Calculated properties

| Crystal | Symmetry | System | experiment | Theory | Result |
|---|---|---|---|---|---|
| GaSc₂N₃ | #156 | - | - | GW (G0W0@PBE) | theoretical bandgap 3.21 eV |
| CuAlSiSe4 | I-4 | +1.5% biaxial strain in the (001) plane | - | PET-OMat-S (machine-learned potential) | strain-induced change in total energy 1.971 meV/atom; half-trace of the in-plane stress tensor (compression negative) 0.893 GPa |
| NbTi₃O₈ | #12 | - | - | DFT (PBEsol) | volume 10.7 Å³/atom |
| K₃BaSe₂Br | #123 | - | - | rev-vdW-DF2 | effective mass of electrons 0.30 m_e |
| SnGeSiS₆ | #9 | - | - | DFT (PBEsol) | theoretical smallest direct gap 1.782 eV |
| willemite-II Si₃N₄ | - | - | Si3N4 (amorphous): refractive index 2.05 (298 K); Si3N4 (phase not stated): electronic permittivity 4 | PBE+D3(BJ) | average ε∞ 4.664; n∞ (orientational average) 2.160; birefringence Δn (ne − no) 0.000 |
| TaNb₃As₂P₂ | #25 | under uniaxial strain of -1.2% in the [001] direction | - | AM05 | volume 16.3 Å³/atom |
| ordered InSe₀.₇₅S₀.₂₅ | #156 | [11̄00] axis strained by +1%, remaining dimensions unchanged | - | PBE+D3(BJ) | avg. NN distance rNN 2.628 Å; minimum first-shell coordination distance d_min of S 2.562 Å; maximum first-shell S–neighbour separation r_max 2.567 Å |
| Hf₂Ti₂NbN₅ | #8 | - | - | r2SCAN meta-GGA | DOS near EF (about ±0.2 eV) 0.294 states/eV per atom |
| TiNbN₂ | #123 | - | - | DFT (PBE) | DOS near EF (about ±0.2 eV) 0.466 states/eV per atom |
| cubic CuRh₂O₄ | - | +1% isotropic strain within the (001) plane | CuRh2O4 (I41/amd): ordered moment 0.56 μB (for Cu, reduced by quantum fluctuations, at 4 K, by neutron diffraction, on a powder) | DFT (PBEsol) | largest single-site spin moment (m_max) 0.211 μB; strain-induced change in total energy 0.331 meV/atom; half-trace of the in-plane stress tensor (compression negative) 0.666 GPa |
| GeGa2Te4 | - | sheet | - | HSEsol | theoretical bandgap 0.00 eV |
| MgGa₂GeN₄ | #25 | - | - | PET-MAD-S 1.6 (machine-learned potential) | volume 11.6 Å³/atom |
| Ba₂TiNbO₆ | #123 | - | - | DFT (PBE) | density ρ 6.231 g/cm3; avg. NN distance rNN 2.197 Å; unit-cell parameter a 4.083 Å; c 8.177 Å; mean bond length between the Ba site and its 12 nearest neighbours 2.889 Å |
| CuZn | #221 | lattice fixed to that of AuZn | - | DFT (PBEsol) | avg. NN distance rNN 2.710 Å; mean bond length between the Cu site and its 8 nearest neighbours 2.710 Å |
| HfSi₃C₄ | #156 | - | - | PBE0@PBE | theoretical bandgap 2.25 eV |
| W6PtAg | Pm-3 | - | - | EAM (force field) | bulk modulus 306 GPa |
| GaTiTaO₆ | #102 | - | - | r²SCAN0 | theoretical bandgap 4.52 eV |
| MgSnO₂ | #74 | - | - | PBE+D3(BJ) | formation energy from the elements -1.80 eV per atom |
| NaFeO2 | C2/m | - | NaFeO2 (R-3m): saturation moment per atom 1.25 μB (in a saturating field, pulsed-field magnetization to 25 T) | DFT (PBE) | magnetization M 0.00 μ_B/atom |
| BaCrSb₂ | #139 | under uniaxial strain of +0.75% in the [001] direction | - | DFT (PBE) | ⟨ε⊥⟩ -0.231 % |
| PbO | - | two-dimensional (2D) nanosheet, under an in-plane biaxial strain of +0.5% | - | DFT (PBEsol) | ionisation energy 4.84 eV |
| YAlO₃ | #167 | at a pressure of 2 GPa | YAlO3 (P63/mmc) at ambient pressure: volume 12.34 Å³/atom (diffraction) | WC | volume 10.0 Å³/atom |
| ordered W₀.₅Mo₀.₅Se₂ | - | two-dimensional (2D) nanosheet, under an in-plane biaxial strain of +2% | - | DFT (PBEsol) | ionisation energy 5.34 eV |